Calculated properties

rutile GeO2 (No. 136), biaxial ε∥ = -1%, (001) plane by PBE+D3(BJ)-ATM => atomic volume 9.5 Å³/atom; vs experimental value: unstrained GeO2 (P42/mnm): volume 9.23 Å³/atom (diffraction)
tetragonal K3ScF2Cl4 (No. 139) by PET-MAD-S 1.6 (machine-learned potential) => atomic volume 35.8 Å³/atom
monoclinic LiCoF4 (No. 14), FM by PBE+U => max. atomic spin moment ms 3.208 Bohr magnetons; vs experimental value: LiCoF4 (P21/c): ordered moment 3.62 μB (for Co, 2 K, neutron powder diffraction)
rhombohedral CuBiTe2 (No. 160), at a pressure of 3 GPa by PET-MAD-S 1.6 (machine-learned potential) (remark: doubtful: it relaxed to a cell whose proportions differ from the given one's by over 8%) => atomic volume 30.8 Å³/atom
trigonal SnGe6Pb (No. 156) by PET-OMat-S (machine-learned potential) => elastic stiffness constant C44 10.99 GPa, νH 0.341, isotropic aggregate VP 3.407 km s⁻¹, speed of sound (shear waves, polycrystal) 1.675 km s⁻¹, ΘD (elastic) 185.8 K
CaMgAsCl (Pmm2) by GGA-PBEsol (remark: doubtful) => Hill shear modulus 28.19 GPa, Hill-averaged Young's modulus 69.00 GPa, νH 0.224, isotropic aggregate VP 5.075 km s⁻¹, speed of sound (shear waves, polycrystal) 3.027 km s⁻¹, ΘD (elastic) 347.9 K
rhombohedral Pd4GeSi3 (No. 146) by SevenNet-l3i5 (machine-learned potential) => E_form -0.42 eV atom⁻¹
cubic In2Ge2O7 by PBEsol0 => calculated minimum direct band gap 3.763 eV; vs experimental value: In2Ge2O7 (C2/m): band gap 4.43 eV
TiSiC2 (Cm), -1.6% biaxial strain in the (001) plane by GGA-PBE => atomic volume 11.6 Å³/atom
Sc2LuAlO6 (R3) by r²SCAN (remark: doubtful: it includes the strain energy of another functional's geometry) => E_form -3.66 eV atom⁻¹
HfZrO4 (Pc), -2.4% biaxial strain in the (001) plane by GGA-PBEsol => atomic volume 10.8 Å³/atom
Zn2HfSnO6 (R3), at 16 GPa by WC => calculated minimum direct band gap 3.051 eV
tetragonal NaLi2CuZrSe4 (No. 111) by PET-OMat-S (machine-learned potential) => minimum optical phonon frequency ω_min at the Γ point (imaginary modes negative) 62.23 1/cm
MoS2, sheet, +2% uniaxial strain along a shortest lattice vector by GFN1-xTB (tight binding) (remark: without LO-TO splitting) => highest phonon wavenumber at q = 0 (without LO–TO splitting) 405 1/cm
tetragonal CdAuSb (No. 129) by WC => DOS at EF 0.317 states/eV per atom
monoclinic InGaAl2N4 (No. 8) by AM05 => atomic volume 11.9 Å³/atom
cubic BaCl2, +0.75% axial strain in the [001] direction by DFT-LDA (remark: doubtful) => average electron effective mass 0.84 m0
cubic CaNi3Pt4O12 (No. 204) by PBE+U => atomic volume 11.0 Å³/atom
trigonal Cd3MgZn2O6 (No. 157) by GGA-PBEsol (remark: doubtful: the gap is so narrow that the bands may be inverted) => average electron effective mass 0.09 m0
rhombohedral TlGaTe2 (No. 166) by RPBE (remark: doubtful: it includes the strain energy of another functional's geometry) => E_form -0.19 eV atom⁻¹
trigonal ScCu2AlO4 (No. 164) by GGA-PBE (remark: without LO-TO splitting) => highest phonon wavenumber at q = 0 (without LO–TO splitting) 733 1/cm
rhombohedral PbCaZr2O6 (No. 160) by GGA-PBE (remark: doubtful: it includes the strain energy of another functional's geometry) => E_form -2.83 eV atom⁻¹
orthorhombic Sr2Zr2Se3Te3 (No. 38) by MACE-MPA-0 (machine-learned potential) (remark: doubtful: it includes the strain energy of another functional's geometry) => E_form -1.27 eV atom⁻¹
Hf3SnO8 (P-4m2) by GW (G₀W₀@PBE) => calculated E_gap 4.00 eV
hcp Ag (No. 194) by GFN1-xTB (tight binding) => Hill shear modulus 24.92 GPa, Hill-averaged Young's modulus 69.63 GPa, elastic stiffness constant C11 147.0 GPa, elastic stiffness constant C12 103.3 GPa, elastic stiffness constant C13 89.25 GPa, elastic stiffness constant C33 158.8 GPa; vs experimental value: Ag (fcc, Fm-3m): shear modulus 28 GPa, Young's modulus 83 GPa
SiGe (R3m) by Tersoff (force field) => atomic volume 21.3 Å³/atom
hexagonal VTaC2 (No. 174) by PET-MAD-S 1.6 (machine-learned potential) => minimum optical phonon frequency ω_min at the Γ point (imaginary modes negative) 134.0 1/cm
Al4Te2SeS (P3m1), +1.6% biaxial strain in the (0001) plane by PBE+D3(BJ) => calculated minimum direct band gap 0.887 eV
tetragonal YScInN3 (No. 107), biaxial ε∥ = +4.5%, (110) plane by GGA-PBE => average electron effective mass 0.14 m0
hexagonal La2O3 (P-3m1), +1.5% biaxial strain in the (0001) plane by revPBE => elastic strain energy 4.861 meV/atom, ⟨σ∥⟩ (tension positive) 2.978 GPa
hexagonal BiNbSe4 (No. 187) by optB88-vdW => electronic DOS in a window of about ±0.2 eV centered on the Fermi energy 0.925 states/eV per atom
orthorhombic ZnGeN2 (No. 31) by PET-OMat-S (machine-learned potential) => ΔE relative to the Pna21 configuration 136.3 meV/atom